Computed values

At the PBEsol level, a (11-20)-oriented surface of trigonal titanium tungsten nitride (TiWN2) [P3m1] (7.6 Å thick) shows a computed Eg of 0.00 eV.
According to optPBE-vdW, orthorhombic Co-Cu-Ag compound Co7CuAg2 [Amm2] has a net magnetization of 1.14 μB per atom.
At the PBEsol level, tetragonal zirconium nickel copper silicide (ZrNiCuSi2) [I-4m2] shows a V/N of 13.7 Å³ per atom.
At the HSE06 level, CsGdS2 [P63/mmc] shows a computed widest band gap in the vicinity of the Fermi level of 2.907 eV, a computed highest occupied to lowest unoccupied eigenvalue gap of 2.907 eV and a maximum site-projected spin moment of 7.019 μ_B.
At the DD-r2SCANH level, the Zn_Si defect in cubic Bi4Si3O12 [I-43d] (1 out of 6) shows a computed widest band gap in the vicinity of the Fermi level of 4.669 eV, a computed highest occupied to lowest unoccupied eigenvalue gap of 0.977 eV, a cell spin magnetic moment of 2 μ_B and a maximum site-projected spin moment of 0.158 μ_B. Experimentally, undoped Bi4Si3O12 (I-43d) has an optical gap of 4.35 eV (single crystal, transmission cut-off wavelength).
At the SG4 level, a (010)-oriented surface of monoclinic ordered ZnSe0.5Te0.5 [Cm] (10.4 Å thick) shows a CBM depth below vacuum of 3.61 eV.
At the LDA level, B19 MoRh [Pmma] shows a DOS within ~0.2 eV of EF of 0.773 states/eV per atom and an average vF of 5.174 10⁵ m/s.
According to HSE06, the Sn_In defect (next to 2 In and 8 Sb) in tetragonal In6AsSb5 [P4mm] (1 out of 12) (remark: doubtful) has a substitutional energy of 0.63 eV.